* ZnAgCu3 (C2/c, no. 15): r2SCAN V/N 13.1 Å3/atom
* ordered Si0.5Sn0.5 (P-4m2, no. 115): MS-B86bl density of electronic states g(E) within roughly 0.2 eV on either side of the Fermi level 0.027 states/eV per atom
* monofluorosilane (P2_1/c, no. 14), +2.25% shear strain between [001] and [010]: TASK average electron effective mass 1.10 m0
* BeO (P42/mnm), -2% uniaxial strain along [100]: HSE06 calculated Eg^dir 9.270 eV, harmonic average of the effective mass of holes over crystal directions 1.310 m0, E_strained − E_unstrained 2.686 meV atom⁻¹, uniaxial normal stress (compression negative) -5.732 GPa [expt.: unstrained BeO (wurtzite, P63mc): band gap 10.6 eV]
* VNO2Cl6 (Cmmm, no. 65): r2SCAN+D3(BJ) formation energy per atom -0.70 eV/atom
* PbRuSr2O6 (P4/mmm, no. 123): PBEsol density of electronic states g(E) within roughly 0.2 eV on either side of the Fermi level 0.333 states/eV per atom, spin polarization near the Fermi level -75.97 %
* AgYSi (P-62m, no. 189), on the lattice of LuAgSi: rev-vdW-DF2 density of electronic states g(E) within roughly 0.2 eV on either side of the Fermi level 0.156 states/eV per atom
* C6H8Te4 (P1, no. 1), at 4 GPa: HSE06+D3(BJ) calculated band gap 1.00 eV
* epsilon-trinickel nitride, -3% uniaxial strain along [11-20], other dimensions held: PBEsol+DMFT calculated band gap 0.00 eV
* Al7Mo6 (R-3m, no. 166): HSE06 density of electronic states g(E) within roughly 0.4 eV on either side of the Fermi level 0.429 states/eV per atom
* Re3S4Se2 (P3m1, no. 156): LDA (remark: doubtful: it includes the strain energy of another functional's geometry) formation energy per atom -0.32 eV/atom
* Sc6AlGaO2 (Fmmm), -1.5% uniaxial strain along [010], other dimensions held: r2SCAN+SOC calculated band gap 0.00 eV
* C2H14F4O5TeZr (P-1, no. 2): SevenNet-0+D3(BJ) (machine-learned potential) V/N 10.0 Å3/atom
* rock salt stannous telluride (Fm-3m, no. 225), +1.5% uniaxial strain along [111]: PET-OMat-S (machine-learned potential) V/N 33.0 Å3/atom [expt.: unstrained SnTe (Fm-3m): volume 31.11 Å³/atom (diffraction)]
* MgCdSn4O6 (Pm): r2SCAN+D3(BJ) calculated Eg^dir 1.348 eV
* CoFe5MnGe (P2/m, no. 10): PBEsol spin polarization near the Fermi level 2.94 %, maximum atom-resolved spin moment 2.401 μ_B
* ordered BaCl1.5Br0.5 (P-3m1, no. 164): SevenNet-0 (machine-learned potential) minimum optical phonon frequency ω_min at the Γ point (imaginary modes negative) 36.83 cm^-1
* MnNi2As (P4/mmm): PET-OMat-S (machine-learned potential) formation energy per atom -0.16 eV/atom
* Ag7Ni (I4/mmm, no. 139): MACE-MPA-0 (machine-learned potential) minimum optical phonon frequency ω_min at the Γ point (imaginary modes negative) 74.60 cm^-1
* C5H11NO2 (P2_1/c, no. 14), at 2 GPa: MACE-MPA-0+D3(BJ) (machine-learned potential) minimum optical phonon frequency ω_min at the Γ point (imaginary modes negative) 35.00 cm^-1
* Pb2CdBeAs4 (I-4, no. 82), -1.2% uniaxial strain along [110]: PET-OMAD-S (machine-learned potential) E_strained − E_unstrained 0.713 meV atom⁻¹, uniaxial normal stress (compression negative) -0.705 GPa
* In4N2PSb (R3m): PET-OMat-S (machine-learned potential) (remark: doubtful: it includes the strain energy of another functional's geometry) formation energy per atom 0.17 eV/atom
* Cd3Be2Se4Te (R3m), +3% uniaxial strain along [0001], other dimensions held: PBEsol E_strained − E_unstrained 7.751 meV atom⁻¹, uniaxial normal stress (compression negative) 3.293 GPa
* RuCrTi2N4 (P3m1, no. 156): SevenNet-0 (machine-learned potential) formation energy per atom -0.72 eV/atom